## AlBNAs in R3m, (10-10) plane strained biaxially by -1.5%
RPBE+D3 results
calculated lowest direct bandgap: 0.714 eV

## SnPb<sub>4</sub>SeTe<sub>4</sub> in R3m
LAK results
remark: doubtful
hole effective mass (harmonic mean over directions): 0.110 m₀

## Cu2ZnSnSe4 in I-42m, at 6 GPa
DFT (PBEsol) results
a: 5.523 angstrom
length of lattice vector c: 11.05 angstrom
mass per unit volume: 6.180 g/cm3
⟨d<sub>NN</sub>⟩: 2.359 angstrom
d<sub>min</sub>(Zn–first shell): 2.394 angstrom
distance from Zn to its farthest first-shell neighbor: 2.394 angstrom
experiment: Cu2ZnSnSe4 (stannite, I-42m) at ambient pressure: density 5.67 g/cm³ (298 K); Cu2ZnSnSe4 (I-42m) at ambient pressure: a = 5.696, c = 11.385 Å

## LaScBr<sub>4</sub>Cl<sub>2</sub> in Pm, uniaxially strained by -0.75% along [001]
DFT-LDA results
remark: doubtful: the cell may not be fully relaxed
average electron effective mass: 2.03 m₀

## cubic perovskite calcium titanate
optB88-vdW results
shear modulus (VRH average): 107.2 GPa
isotropic Young's modulus in the Voigt–Reuss–Hill (VRH) scheme: 269.1 GPa
C<sub>11</sub>: 348.7 GPa
C<sub>12</sub>: 100.4 GPa
C<sub>44</sub>: 97.22 GPa
experiment: CaTiO3 (Pnma): shear modulus 106 GPa (ultrasonic interferometry)

## MnInO3 in R3m
DFT (PBEsol) results
remark: not the ground state
average volume per atom: 11.5 Å3/atom

## BaTiPCl in R3m, on the lattice of BaHfPCl
DFT (PBEsol) results
remark: doubtful
electronic DOS in a window of about ±0.2 eV centered on the Fermi energy: 0.576 states/eV per atom

## TaVO<sub>4</sub> in I4<sub>1</sub>md, lattice parameters set to TaNbO<sub>4</sub> values
DFT (PBE) results
magnetization M: 0.33 μ_B/atom